Simulation summary

PET-OMAD-S (machine-learned potential) predicts that In6PN5 [P31m] (remark: without LO-TO splitting) has a highest Γ-point phonon frequency of 560 cm-1. PET-OMat-S+D3(BJ) (machine-learned potential) gives ordered Sc0.5In0.5N [P4/mmm] (+0.75% uniaxial strain along [001]) (remark: without LO-TO splitting) a highest Γ-point phonon frequency of 506 cm-1. DFT (PBEsol) predicts that GeSi3 [C2] (-3% biaxial strain in the (001) plane) (remark: without LO-TO splitting) has a highest Γ-point phonon frequency of 537 cm-1. In the lab, Si0.75Ge0.25 (diamond-type random alloy, Fd-3m) shows a highest zone-centre phonon of 502 cm⁻¹ (film, 300 K, Raman scattering). r2SCAN meta-GGA predicts that HfZrO4 [P-4m2] (remark: without LO-TO splitting) has a highest Γ-point phonon frequency of 667 cm-1. DFT (PBEsol) gives ordered Ta0.5Nb0.5Mo [Cmm2] (remark: without LO-TO splitting) a highest Γ-point phonon frequency of 246 cm-1. DFT (PBEsol) predicts that a freestanding sheet of InS (remark: without LO-TO splitting) has a highest Γ-point phonon frequency of 291 cm-1. DFT (PBEsol) gives ZrTa2C3 [P-3m1] (+2.4% uniaxial strain along [0001]) (remark: without LO-TO splitting) a highest Γ-point phonon frequency of 649 cm-1. DFT (PBE) gives WC-type CrC (remark: without LO-TO splitting) a highest Γ-point phonon frequency of 609 cm-1. DFT-LDA predicts that BaHI [P4/nmm] (+1.12% shear strain between [100] and [001]) (remark: without LO-TO splitting) has a highest Γ-point phonon frequency of 818 cm-1. PET-OMat-S (machine-learned potential) gives Te-I (remark: doubtful: it relaxed to a cell whose proportions differ from the given one's by over 8%; without LO-TO splitting) a highest Γ-point phonon frequency of 132 cm-1. Experimentally, it has a highest zone-centre phonon of 141 cm⁻¹ (Raman at room temperature). r²SCAN+D3(BJ) gives YBr [P-3m1] (on the lattice of YI) (remark: without LO-TO splitting) a highest Γ-point phonon frequency of 209 cm-1. PET-OMat-S+D3(BJ) (machine-learned potential) predicts that B20 CoSi [P213] (+1.6% biaxial strain in the (111) plane) (remark: without LO-TO splitting) has a highest Γ-point phonon frequency of 447 cm-1. In the lab, unstrained CoSi (B20 cubic, P213) shows a highest zone-centre phonon of 423.4 cm⁻¹ (single crystal, 40 K, inelastic neutron scattering).